| formula | symmetry | observed | method | volume [Å³ per atom] |
|---|---|---|---|---|
| Ru4NiSi5 | C2/m, monoclinic | - | r2SCAN meta-GGA | 12.2 |
| LaScPtCoZn4 | Amm2 | - | PET-OMat-S (machine-learned potential) | 18.3 |
| La4CoBi2 | Cmmm, orthorhombic | - | HSE12 | 30.8 |
| zinc-blende CdTe | F-43m | volume 34.01 Å³/atom (diffraction) | Stillinger-Weber (force field) | 34.0 |